At the RPBE+SOC level, NiAs-type palladium monotelluride (+1.5% biaxial strain in the (0001) plane, other dimensions held) shows a calculated VBM–CBM gap of 0.00 eV. As measured, unstrained PdTe (P63/mmc) has a band gap of 0 eV (a metal, no gap).
At the LDA level, diamond (carbon) (-1% biaxial strain in the (001) plane) shows a calculated VBM–CBM gap of 4.08 eV. In experiments on unstrained C (diamond, Fd-3m), the band gap is 5.45 eV (298 K).
According to LDA (VWN), lithium antimonide [Fm-3m, cubic] (+1.8% shear strain between [001] and [110]) has a calculated VBM–CBM gap of 0.69 eV. Measurements on unstrained Li3Sb (β, Fm-3m) find a band gap of 1.25 eV.
According to HSE06@PBE, GaBPSb [P3m1, trigonal] (-4.5% uniaxial strain along [0001], other dimensions held) has a calculated VBM–CBM gap of 1.03 eV.